Computed values

DFT (r2SCAN) predicts that NaCuMnSe2 [Cm, No. 8] has a volume of 20.7 Å³ per atom.
mBEEF gives Al4SnSiS2 [I-4, No. 82] a volume of 23.1 Å³ per atom.
HSE06+D3 gives Al6Te2Se3S [P3m1, No. 156] (+2% biaxial strain in the (0001) plane) a volume of 27.5 Å³ per atom.
DFT-PBEsol gives Au8Ag3 [C2/m, No. 12] (-3% biaxial strain in the (001) plane) a volume of 16.7 Å³ per atom.
PET-OMat-S (machine-learned potential) gives GdMnRuSi2 [I-4m2, No. 119] a volume of 16.5 Å³ per atom.
DFT (r2SCAN) predicts that Sr3BiO6 [R-3, No. 148] has a volume of 16.5 Å³ per atom.
DFT-PBEsol predicts that Nb2WCo4Ag [Pmmm] (-3% uniaxial strain along [100]) has a volume of 13.1 Å³ per atom.
When Sr3Ti2O7 (I4/mmm) is measured, the volume is 12.92 Å³/atom (diffraction). DFT-PBEsol predicts that Ruddlesden–Popper Sr3Ti2O7 has a volume of 12.7 Å³ per atom.
MACE-MPA-0 (machine-learned potential) gives Mn3Cu [Pmmn] (-2.25% uniaxial strain along [001]) a volume of 11.8 Å³ per atom.
PBEsol+D3 predicts that RbNa2Cu3P2 [R-3m, No. 166] has a volume of 19.0 Å³ per atom.
PET-OMat-S (machine-learned potential) predicts that ZnAsP [I212121, No. 24] has a volume of 20.6 Å³ per atom.
DFT-PBEsol gives Ni5Pt3 [I-4m2, No. 119] a volume of 12.3 Å³ per atom.
DFT-PBEsol predicts that SrMg6Al2 [P4/mmm] (+0.75% biaxial strain in the (001) plane) has a volume of 24.2 Å³ per atom.
LDA+U predicts that Ce2O2Cl5 [Cmmm] has a volume of 25.1 Å³ per atom.
DFT (r2SCAN) gives Na2SnH5F [I4mm] a volume of 12.5 Å³ per atom.
DFT-PBEsol gives CoRuCu10 [Cm] (Imm2 order) a volume of 11.5 Å³ per atom.
DFT-PBEsol predicts that Ti5In4Ga [P4/mmm, No. 123] (+1.5% uniaxial strain along [110]) has a volume of 17.8 Å³ per atom.
DFT-PBEsol gives In4Ga2P3As3 [P-4m2, No. 115] a volume of 24.9 Å³ per atom.
When Sn (I41/amd) is measured, the volume is 27.06 Å³/atom (298 K, diffraction). DFT (LDA) gives tin [P6/mmm, No. 191] a volume of 26.0 Å³ per atom.
DFT-PBEsol gives SrCaSnPbTe4 [P2/m, No. 10] (+3% uniaxial strain along [010]) a volume of 33.7 Å³ per atom.
r2SCAN+rVV10 gives Sb3S4 [C2/m] a volume of 25.0 Å³ per atom.
mBEEF gives CuCAsS [R3m, No. 160] a volume of 21.1 Å³ per atom.
optPBE-vdW gives LuAlH6 [R-3m, No. 166] a volume of 8.2 Å³ per atom.
hybrid DFT (HSE06) predicts that K2CdGe [Cmcm] (at 3 GPa) has a volume of 30.2 Å³ per atom.
DFT-PBEsol predicts that K4NiPdS4 [C2/m] (-1.2% biaxial strain in the (001) plane) has a volume of 22.5 Å³ per atom.
DFT-PBEsol gives TaTiNi2 [P4/mmm, No. 123] a volume of 13.6 Å³ per atom.
r2SCAN+D3(BJ) predicts that NbWZr2S8 [P3m1, No. 156] (at 0.5 GPa) has a volume of 20.3 Å³ per atom.
MACE-MPA-0 (machine-learned potential) predicts that Ag2AuSbTe4 [I-42m, No. 121] has a volume of 34.0 Å³ per atom.
HSE06+D3(BJ) gives C4N5Se3 [P-1, No. 2] a volume of 14.4 Å³ per atom.
r2SCAN+SOC gives Ba4Mg3Zn [P4/mmm] (+1.2% biaxial strain in the (001) plane) a volume of 40.1 Å³ per atom.
DFT-PBEsol gives Hf4Pd [I4/mmm] a volume of 19.9 Å³ per atom.
When C24H18N6 (P-1) at ambient pressure is measured, the volume is 10.20 Å³/atom (298 K, diffraction). rVV10 predicts that C24H18N6 [P-1, No. 2] (at 0.5 GPa) has a volume of 9.4 Å³ per atom.